{"formula": "Fe5Ni3", "sg": "I4/mmm", "xc": "DFT (r2SCAN)", "cell volume per atom [Å³/atom]": 11.5}
{"formula": "LaPd", "sg": "Pnma", "xc": "DFT (r2SCAN)", "cell volume per atom [Å³/atom]": 25.5}
{"formula": "Co3PtCu2", "sg": "Amm2", "xc": "EAM (force field)", "cell volume per atom [Å³/atom]": 11.6}
{"formula": "Au2InSn", "sg": "Pmmn", "case": "starting from the Pmmn structure", "xc": "DFT (r2SCAN)", "cell volume per atom [Å³/atom]": 22.6}
{"formula": "Ba3SrSi2O8", "sg": "Amm2", "xc": "DFT (r2SCAN)", "cell volume per atom [Å³/atom]": 13.6}
{"formula": "CaPbTe2", "sg": "P4/mmm", "xc": "MACE-MPA-0 (machine-learned potential)", "cell volume per atom [Å³/atom]": 34.4}
{"formula": "Ag3Cu2NiSn2", "sg": "R3m", "case": "at 12 GPa", "xc": "DFT (r2SCAN)", "cell volume per atom [Å³/atom]": 14.9}
{"formula": "Al6GaP4As3", "sg": "R3m", "case": "-1.6% equibiaxial strain in (0001)", "xc": "hybrid DFT (HSE06)", "cell volume per atom [Å³/atom]": 20.9}
{"formula": "phi-AgIn2", "sg": "I4/mcm", "case": "-1.5% uniaxial strain along [001]", "expt.": "unstrained AgIn2 (I4/mcm): volume = 22.17 Å³/atom (diffraction)", "xc": "HISS", "cell volume per atom [Å³/atom]": 22.3}
{"formula": "CdZn7Te8", "sg": "R3m", "xc": "DFT (PBEsol)", "cell volume per atom [Å³/atom]": 28.7}
{"formula": "ScBN2", "sg": "C2/m", "case": "[100] axis strained uniaxially by +2%", "xc": "PET-OMat-S (machine-learned potential)", "cell volume per atom [Å³/atom]": 9.4}
{"formula": "ordered In0.8Ga0.2N", "sg": "I-4", "xc": "PET-OMat-S+D3(BJ) (machine-learned potential)", "cell volume per atom [Å³/atom]": 14.8}
{"formula": "CdZn3O4", "sg": "R-3m", "case": "+2% biaxial strain in the (0001) plane", "xc": "DFT (PBEsol)", "cell volume per atom [Å³/atom]": 10.8}
{"formula": "ZnGaSnAs3", "sg": "Imm2", "xc": "DFT (PBEsol)", "cell volume per atom [Å³/atom]": 24.3}
{"formula": "Ti2Cu2Co2ZnAl", "sg": "P-4m2", "xc": "DFT (PBEsol)", "cell volume per atom [Å³/atom]": 12.5}
{"formula": "C8H4Cl2O2", "sg": "C2/c", "xc": "DFT-LDA", "cell volume per atom [Å³/atom]": 10.7}
{"formula": "carbon dioxide phase I", "expt.": "volume = 14.82 Å³/atom (150 K, diffraction)", "xc": "HSE06+D3", "cell volume per atom [Å³/atom]": 15.1}
{"formula": "Li3MgV2Pd18", "sg": "I4mm", "xc": "DFT (PBEsol)", "cell volume per atom [Å³/atom]": 14.2}
{"formula": "LaZrPd6", "sg": "P4/mmm", "case": "[100] axis strained uniaxially by +1.5%", "xc": "DFT (r2SCAN)", "cell volume per atom [Å³/atom]": 17.4}
{"formula": "MnTiVO4", "sg": "Cm", "case": "+0.8% equibiaxial strain in (010)", "xc": "MACE-MPA-0 (machine-learned potential)", "cell volume per atom [Å³/atom]": 11.5}
{"formula": "ordered Hf0.5Ti1.5N", "sg": "P4mm", "case": "[001] axis strained uniaxially by +0.75%", "xc": "PET-MAD-S 1.6 (machine-learned potential)", "cell volume per atom [Å³/atom]": 13.0}
{"formula": "C4H12F4O2S2Sn2", "sg": "P-1", "expt.": "volume = 11.90 Å³/atom (100 K, diffraction)", "xc": "vdW-DF3-opt1", "cell volume per atom [Å³/atom]": 11.3}
{"formula": "Mn2OsSi", "sg": "F-43m", "xc": "WC", "cell volume per atom [Å³/atom]": 11.9}
{"formula": "CaCrCl6", "sg": "R-3", "xc": "DFT (PBEsol)", "cell volume per atom [Å³/atom]": 23.1}
{"formula": "CoTi2S4", "sg": "C2/m", "case": "at 2 GPa", "xc": "PET-OMat-S (machine-learned potential)", "cell volume per atom [Å³/atom]": 15.3}
{"formula": "Si5Ge6C", "sg": "Pm", "xc": "DFT (PBEsol)", "cell volume per atom [Å³/atom]": 19.5}
{"formula": "CaTlInPbBr6", "sg": "R3", "xc": "DFT (r2SCAN)", "cell volume per atom [Å³/atom]": 37.0}
{"formula": "Ba2GaO4", "sg": "I4/mmm", "xc": "SCAN+rVV10", "cell volume per atom [Å³/atom]": 15.1}
{"formula": "Ni2Mn", "sg": "P-3m1", "xc": "TM", "remark": "not the ground state; doubtful", "cell volume per atom [Å³/atom]": 11.2}
{"formula": "post-perovskite MgGeO3", "sg": "Cmcm", "case": "at 8 GPa", "expt.": "MgGeO3 (C2/c) at ambient pressure: volume = 10.88 Å³/atom (293 K, diffraction)", "xc": "DFT (PBEsol)", "cell volume per atom [Å³/atom]": 8.8}
{"formula": "Mo3Ta5", "sg": "P4/mmm", "xc": "PET-OMat-S (machine-learned potential)", "cell volume per atom [Å³/atom]": 17.2}
{"formula": "zinc-blende CdSe", "sg": "F-43m", "expt.": "CdSe (P63mc): volume = 28.05 Å³/atom (diffraction)", "xc": "DFT (PBEsol)", "cell volume per atom [Å³/atom]": 28.0}